| crystal | symmetry | system | experiment | functional | remark | result |
|---|---|---|---|---|---|---|
| InCaF6 | Fm-3m | - | - | r²SCAN+D3(BJ) | - | electronic density of states near the Fermi level (within about 0.2 eV) 1.771 states/eV per atom |
| CoTiCl6 | R-3 | - | - | HSE06 | - | calculated E_gap 2.9 eV |
| GaAlCa2N2 | Ima2 | - | - | PET-MAD-S 1.6 (machine-learned potential) | - | Voigt–Reuss–Hill shear modulus 51.80 GPa; VRH-averaged elastic modulus E 128.1 GPa; highest Γ-point phonon frequency of the simulation cell 806.1 cm-1; ΔE vs. P4mm order 9.547 meV atom⁻¹; Poisson's ratio (Hill) 0.237; vL (polycrystal) 6.497 km s⁻¹ |
| TiRu4W3 | I4/mmm | - | - | PET-OMat-S (machine-learned potential) | without LO-TO splitting | maximum zone-center phonon frequency (no LO-TO splitting) 281 cm-1 |
| V3B2 | P4/mbm | +1.6% isotropic strain within the (001) plane | - | PBEsol | - | n(589 nm) 3.528; n(193 nm) 1.413 |
| VSrI4 | P2/m | - | - | r²SCAN+D3(BJ) | - | Voigt–Reuss–Hill shear modulus 8.49 GPa; VRH-averaged elastic modulus E 21.42 GPa; largest local magnetic moment (spin contribution) 2.679 Bohr magnetons; Poisson's ratio (Hill) 0.262 |
| AlAg2Ti | P4/mmm | - | - | HSE06 | - | electronic density of states near the Fermi level (within about 0.2 eV) 0.386 states/eV per atom; Voigt–Reuss–Hill shear modulus 42.27 GPa; VRH-averaged elastic modulus E 111.8 GPa; elastic stiffness constant C11 167.9 GPa; elastic stiffness constant C13 95.36 GPa; elastic stiffness constant C33 111.3 GPa |
| C8H6N2O2Se4 | P-1 | +1.6% isotropic strain within the (100) plane | - | LDA | doubtful | electron effective mass 0.72 m₀ |
| Mo2HfSi3C6 | P3m1 | - | - | PET-OMat-S (machine-learned potential) | - | elastic stiffness constant C44 29.38 GPa; Poisson's ratio (Hill) 0.350; vL (polycrystal) 6.739 km s⁻¹; polycrystalline transverse sound velocity 3.239 km s⁻¹; ΘD (elastic) 470.9 K |
| ZnCuS2O8 | C2/m | +2.25% isotropic strain within the (001) plane | - | SevenNet-l3i5 (machine-learned potential) | - | atomic volume 12 Å³ per atom |
| wadsleyite (Mg2SiO4) | - | +1.2% isotropic strain within the (001) plane | unstrained Mg2SiO4 (Imma): volume = 9.62 Å³/atom (diffraction) | rigid-ion Morse (force field) | - | atomic volume 10 Å³ per atom |
| InAlCdS2Te2 | C2 | - | - | r²SCAN | - | E_form -0.7 eV/atom |
| NiPd4Se | C2/m | - | - | r²SCAN | - | ρ 10.64 g/cm³; mean distance to the closest neighbouring atom 2.564 Å; cell length a 9.215 Å; length of lattice vector b 4.333 Å; lattice parameter c 5.427 Å; angle between the a and c axes of the conventional cell 125.8 ° |
| SrAgAuSiTe3Se | P1 | - | - | HSE06 | - | E_form -0.6 eV/atom |
| Co2PtFe2Mn | P4mm | - | - | r²SCAN | doubtful: it relaxed to a cell whose proportions differ from the given one's by over 8% | magnetic moment 0.0 Bohr magnetons per atom |
| SbInF6 | R-3 | -0.75% isotropic strain within the (0001) plane | - | r²SCAN | doubtful | electron effective mass 0.61 m₀ |